Simulation summary

| Crystal | Symmetry | System | Method | Remark | Volume [Å³/atom] | measured |
|---|---|---|---|---|---|---|
| 4H-ZnS | P63mc | +0.5% uniaxial strain along [0001] | LDA | - | 18.5 | unstrained ZnS (4-layer polytype, P63mc): volume 19.81 Å³/atom (diffraction) |
| B2PBi | R3m | - | PBEsol | - | 15.6 | - |
| ordered Ga0.5Al0.5N | P4/mmm | +3% uniaxial strain along [100] | N12 | - | 8.8 | - |
| diphosphorus triselenide (P2Se3) | P-3m1 | - | MACE-MPA-0+D3(BJ) (machine-learned potential) | - | 21.0 | - |
| CaO8Tc2 | P-3m1 | - | rVV10 | - | 15.9 | - |
| MgVI4 | R-3m | - | LDA | - | 30.1 | - |
| Bi2Ga3InP2 | Amm2 | - | SevenNet-0 (machine-learned potential) | doubtful: it relaxed to a cell whose proportions differ from the given one's by over 8% | 28.2 | - |
| Sc2TaNbGe2 | P-4m2 | - | PBEsol | - | 18.5 | - |
| RuV3 | Immm | - | PBEsol | - | 12.9 | - |
| ordered Sn0.3Si0.7 | R3m | - | PBEsol | - | 24.0 | - |
| YZn2Zr | Amm2 | - | r2SCAN | - | 20.8 | - |
| MoNi | Pmma | - | r2SCAN | - | 12.9 | - |